Calculated properties

Task: estimate the r2SCAN+rVV10 result for the (10-11) surface of CsGdS2 [R-3m] (ending in half a plane of Cs over S).
Answer: calculated forbidden gap width at the crystal surface 2.28 eV

Q: What does HSE06 give for a F-on-O substitution (F(O)) in Rb2SbB3O8 [P21/c] (site 4e at 0.05 0.65 0.71)?
A: The (+1/−1) charge transition level above the VBM is 3.64 eV and the (+1/−1) charge transition level below the CBM is 2.03 eV.

Task: estimate the r2SCAN+rVV10 result for the (10-14) surface of Ba2TeSe [R-3m] (ending in Ba2TeSe over Ba2TeSe, from the bulk band edges).
Answer: electron affinity 2.52 eV

Task: estimate the r2SCAN result for Ni5O4(AsO4)2 [C2/m].
Answer: volume per atom 10.5 Å³ per atom

Q: What does r2SCAN give for Sc2MgTi(100) [P4/mmm] (top layer Ti (out of MgTi), then 2 Sc)?
A: The electron work function is 3.42 eV.

Q: What does HSE06 give for a missing O atom (V(O)) in scheelite-type KIO4 (remark: further charges may be stable)?
A: The (+1/0) charge transition level above the VBM is 1.00 eV and the (+1/0) charge transition level below the CBM is 3.44 eV.

Task: estimate the r2SCAN with HSE06 band edges result for a C-on-O substitution (C(O)) in 3R-AgRhO2 (remark: further charges may be stable).
Answer: number of unpaired electrons in the 0 charge state 0.00 and number of unpaired electrons in the -1 charge state 1

Q: What does r2SCAN give for the (111) surface of Ti6Ga2C [Fm-3m] (ending in Ti3Ga over C)?
A: The electron work function is 4.11 eV.

Q: What does r2SCAN give for Cs3La(N3)6 [P-1]?
A: The volume per atom is 18.1 Å³ per atom.
Experimentally, it has a volume of 19.03 Å³/atom (diffraction).

Task: estimate the r2SCAN result for MgRu2Ga2(100) [P4/mbm] (top layer Ga, then Ru).
Answer: electron work function 4.50 eV

Task: estimate the r2SCAN with HSE06 band edges result for a B-on-As antisite defect (B(As)) in alpha-quartz-type BAsO4 (remark: further charges may be stable).
Answer: (−1/−2) charge transition level above the VBM 3.82 eV and (−1/−2) charge transition level below the CBM 2.74 eV

Q: What does HSE06 give for an Al–N defect pair (Al(La)–N(O)) in A-type La2O3 (remark: Al_La–N_O(+5) may not be converged; the host may rearrange around N_O(+5); N_O(+5) may not be converged)?
A: The binding energy of the complex for Al(La)^{0} + N(O)^{+5} -> (Al(La)-N(O))^{+5} (positive = bound) is 1.79 eV.

Q: What does r2SCAN with HSE06 band edges give for Te vacancy in Ba2CaTeO6 [Fm-3m] (remark: further charges may be stable)?
A: The (+4/+3) charge transition level above the VBM is 0.01 eV, the (+4/+3) charge transition level below the CBM is 5.21 eV, the (+3/+2) charge transition level above the VBM is 1.20 eV, the (+3/+2) charge transition level below the CBM is 4.03 eV, the (+2/0) charge transition level above the VBM is 2.00 eV and the (+2/0) charge transition level below the CBM is 3.23 eV.

Q: What does r2SCAN give for the (010) surface of CaBiVO5 [Pbca] (ending in Bi over O)?
A: The calculated forbidden gap width at the crystal surface is 3.63 eV.

Task: estimate the r2SCAN result for Ba5Nb4O15(10-10) [P-3m1] (top layer half a plane of O, then Ba2NbO2).
Answer: O surface-atom displacement along the outward normal, referenced to the slab center 0.37 Å

Task: estimate the HSE06 result for O vacancy in ZnTa2O6 [P42/mnm] (site 4f at 0.31 0.31 0) (remark: further charges may be stable).
Answer: (+2/0) charge transition level above the VBM 3.44 eV and (+2/0) charge transition level below the CBM 1.03 eV

Q: What does HSE06 give for an Al-on-Ti substitution (Al(Ti)) in ScTiSbO6 [P-31c] (remark: further charges may be stable)?
A: The (0/−1) charge transition level above the VBM is 0.85 eV and the (0/−1) charge transition level below the CBM is 3.59 eV.

Task: estimate the r2SCAN with HSE06 band edges result for Co on Mg's site in MgIn2S4 [Fd-3m] (in the growth that favours it most).
Answer: midgap formation energy 0.14 eV

Task: estimate the r2SCAN result for Magnéli phase W10O29.
Answer: formation energy from the elements -2.31 eV per atom
Measurements on it find a formation enthalpy of -16200 kJ/mol for W20O58, or -2.15 eV/atom (monoclinic).

Task: estimate the r2SCAN+rVV10 with HSE06 band edges result for a Si-on-Al substitution (Si(Al)) in AgAl3As2Te2 [P-4m2] (site 1d at 0 0 0.5, in the growth that favours it most).
Answer: formation energy E_f of the defect with charge +1 for a Fermi level at the top of the valence band 0.11 eV and formation energy E_f of the defect with charge -1 for a Fermi level at the top of the valence band 2.55 eV

Task: estimate the r2SCAN+rVV10 result for a neutral missing Te atom (V(Te)) in Ge2Te3 [P-31m] (Te-rich).
Answer: formation energy before relaxation 1.41 eV

Q: What does r2SCAN with HSE06 band edges give for a W-on-Sb substitution (W(Sb)) in Ba2NdSbO6 [R-3] (remark: further charges may be stable)?
A: The number of unpaired electrons in the +1 charge state is 0.00, the number of unpaired electrons in the 0 charge state is 1 and the number of unpaired electrons in the -1 charge state is 2.

Q: What does r2SCAN give for Ba2Cd(HPO4)2(H2PO4)2(011) [P21/c] (top layer BaHO2, then HO)?
A: The filled surface-state position with respect to the VB maximum is 0.15 eV, the offset of the empty surface band minimum below the bulk CBM is 0.13 eV and the average surface stress (fxx + fyy)/2 (positive in tension) is 0.7 N/m.

Task: estimate the r2SCAN result for ScCrPd6(001) [P4/mmm] (top layer 2 Pd, then ScPd).
Answer: electron work function 4.79 eV